Within r2SCAN meta-GGA, K2LiGaF6 (P4/mmm) is found to have a mean atomic volume of 12.7 Å³/atom.

Within the learned potential PET-MAD, at its own relaxed structure and not DFT's, lead actinium fluoride (Pb2AcF7) (R3m, no. 160) is found to have a MLIP-relaxed volume of 16.34 Å³/atom, a formation energy from a machine learning potential at its own optimized geometries of -3.365 eV atom⁻¹ and a MLIP energy above competing phases (MLIP-relaxed structures) of 28 meV/atom.

Within DFT (PBEsol), lithium germanide (LiGe) (I41/a, no. 88) is found to have a mean atomic volume of 16.8 Å³/atom. Experiment gives it a volume of 17.23 Å³/atom (293 K, diffraction).

Within r2SCAN+rVV10, thallium copper niobium telluride (Tl2CuNbTe4) (C2, no. 5) is found to have a low-frequency dielectric constant of 21.9.

Within HSE06 hybrid DFT, lithium barium indium arsenide (LiBaInAs2) (I-4m2, no. 119) is found to have a mean atomic volume of 25.1 Å³/atom.

Within r2SCAN meta-GGA, LaSbSiO6 (P312) is found to have a formation energy from the elements of -2.69 eV atom⁻¹.

Within r2SCAN meta-GGA, erbium niobium carbide (ErNb4C5) (P63/mmc, no. 194) (remark: 4f levels left out) is found to have a computed Eg of 0.00 eV.

Within isotropic Eliashberg theory in PBEsol, TiScCN (R3m, no. 160) is found to have a superconducting transition temperature from isotropic Eliashberg theory of 0.0 K.

Within r2SCAN meta-GGA, Li2GeN2 (I-42d, no. 122) is found to have a formation energy from the elements of -0.56 eV atom⁻¹.

Na2SrHgSb2 (Pmc21) was studied in r2SCAN+rVV10, where its energy relative to the most stable decomposition products equals -23 meV/atom.

calcium scandium oxide (CaSc3O4) (Pm-3m, no. 221) was studied in r2SCAN meta-GGA, where its mean atomic volume equals 11.6 Å³/atom.

Ca3IrPt2Cd3 intermetallic (P-62m, no. 189) was studied in r2SCAN meta-GGA, where its magnetization M equals 0.00 μ_B/atom.

Within r2SCAN meta-GGA, lithium zinc chloride (Li2ZnCl4) (I-42m, no. 121) is found to have a hydrostatic charge constant (dh) of 0.0 pC/N, a largest shear component of the piezoelectric tensor dij of 22.5 pC/N and a k²_max (thickness-shear mode) of 6.8 %.

Zn2AsPSe6 (R3, no. 146) was studied in r2SCAN+rVV10, where its electron density-of-states effective mass equals 0.40 m_e, its effective electron mass mn* in the direction of lowest mass equals 0.21 m_e, its effective electron mass mn* in the direction of largest mass equals 1.86 m_e, its energy separation to the next conduction band at the CBM equals 0.76 eV, its m*_DOS,h equals 3.33 m_e and its effective hole mass mh* along the direction of smallest mass equals 0.50 m_e.

In3Sn4P3S4 (R3m) was studied in HSE06 hybrid DFT, where its computed Eg equals 0.74 eV.

ScNb4GaSi3 (P-1) was studied in PBEsol, quasi-harmonic to first order, where its orientationally averaged linear TEC α at T = 300 K (GGA-PBEsol) equals 7.0 ppm/K, its average αL (PBEsol, 300–1000 K) equals 7.7 ppm/K, its average Grüneisen parameter at 300 K (PBEsol) equals 1.55 and its isochoric thermal pressure coefficient at 300 K calculated with the PBEsol functional equals 3.52 MPa/K.

CaSbSe2I (C2/m, no. 12) was studied in r2SCAN meta-GGA, where its ion-clamped dielectric constant (r²SCAN) equals 7.09.

Within r2SCAN+rVV10, TlScSe2 (P-3m1) is found to have a magnetization M of 0.00 μ_B/atom.

Within r2SCAN meta-GGA, lead lanthanum aluminum sulfide (PbLaAlS4) (P21, no. 4) is found to have a mean atomic volume of 24.6 Å³/atom.

ZnBaB2O5 (C2, no. 5) was studied in r2SCAN meta-GGA, where its low-frequency dielectric constant equals 7.6.

Within r2SCAN, of the electrons alone, at long wavelengths, potassium gold selenide (K3AuSe2) (R-3c, no. 167) is found to have a birefringence magnitude of 0.386 and a refractive index (RI) of 1.895.

Within derived from harmonic phonons (r2SCAN, with PBEsol+U's Born charges), nickelous hydroxide (Ni(OH)2) (Cm, no. 8) is found to have a volumetric heat capacity at 298 K in the harmonic approximation (r2SCAN) of 3.17 MJ/(m³·K).

Within r2SCAN meta-GGA, YbAuSi (Imm2) is found to have a formation energy from the elements of -0.81 eV atom⁻¹.

Rb2TeSe2 (Imm2) was studied in r2SCAN+rVV10, where its crystal density equals 4.57 g/cm3 and its cohesive energy equals 2.89 eV atom⁻¹.